Simulation summary

DFT (r2SCAN) predicts that Tb2ThC2F2 (R-3m) (remark: 4f levels left out) has a calculated direct band gap of 0.15 eV.

DFT (PBE) gives sodium hexahydroaluminate (P2_1/c) a calculated direct band gap of 2.80 eV.

r²SCAN+U predicts that CoFeAlO4 (Imma) has a calculated direct band gap of 1.11 eV.

r²SCAN+U predicts that MnMgGe2O6 (C2/c) has a calculated direct band gap of 1.98 eV.

hybrid DFT (HSE06) gives Rb4BiBr3 (I41/acd) a calculated direct band gap of 1.26 eV.

hybrid DFT (HSE06) gives Ca2BiF7 (Imm2) a calculated direct band gap of 6.90 eV, a ρ_calc of 5.37 g/cc and a ΔE vs. competing phases of 77 meV/atom.

hybrid DFT (HSE06) gives Ga2CuLiSe4 (I-4) a calculated direct band gap of 2.11 eV.

hybrid DFT (HSE06) gives Mo3Cr3K2Se6 (P-6) a calculated direct band gap of 1.24 eV.

hybrid DFT (HSE06) predicts that Al2MgSiN4 (I-4) has a calculated direct band gap of 4.65 eV.

hybrid DFT (HSE06) predicts that rubidium tetrafluoridobromate(III) (I4/mcm) has a calculated direct band gap of 5.23 eV.

r²SCAN0 predicts that BeLi2Cl4 (Pnma) has a calculated direct band gap of 9.05 eV, a ρ_calc of 2.10 g/cc and a ΔE vs. competing phases of -11 meV/atom.

HSE06+D3 gives zinc-blende cadmium(II) telluride a calculated direct band gap of 1.67 eV, a ρ_calc of 5.92 g/cc and a ΔE vs. competing phases of -249 meV/atom. Experiment gives it a band gap of 1.5 eV (sphalerite, at Γ) and a density of 5.85 g/cm³ (300 K).

r²SCAN+U predicts that CsCrCl3 (Cmcm) has a calculated direct band gap of 1.37 eV.

DFT (PBE) gives PrHBr2 (P6_3/mmc) (remark: 4f levels left out) a calculated direct band gap of 3.83 eV.

r²SCAN+U gives NaNiMnO4 (P21/m) a calculated direct band gap of 0.55 eV.

r²SCAN+D4 predicts that tellurium chloropentafluoride (Cc) has a calculated direct band gap of 3.91 eV.

DFT (r2SCAN) gives Ca(OH)Cl·5H2O (C2) a calculated direct band gap of 4.88 eV.

r²SCAN+D4 gives tantalum oxide triiodide (C2/m) a calculated direct band gap of 1.25 eV.

hybrid DFT (HSE06) predicts that InLuRb2Br6 (P1) has a calculated direct band gap of 3.97 eV.

hybrid DFT (HSE06) predicts that MgCa2Li2O4 (R-3m) has a calculated direct band gap of 5.78 eV.

r²SCANh predicts that indium antimonate (P2_12_12) has a calculated direct band gap of 2.65 eV and a ρ_calc of 7.00 g/cc. In the lab, InSbO4 (tetragonal, P42/mnm) shows a density of 6.89 g/cm³ (calculated from lattice parameters).

hybrid DFT (HSE06) predicts that vacancy-ordered double perovskite rubidium hexabromoplatinate(IV) has a calculated direct band gap of 2.11 eV and a bandgap calculated with spin–orbit coupling (SOC) of 2.04 eV.

r²SCAN+U predicts that GaCr(HF2)F5 (Pc) has a calculated direct band gap of 3.60 eV.

hybrid DFT (HSE06) predicts that cesium nonachlorodibismuthate (R-3m) has a calculated direct band gap of 4.02 eV. In the lab, Cs3Bi2Cl9 (Pnma) shows a smallest direct gap of 4.42 eV (295 K, continuum onset).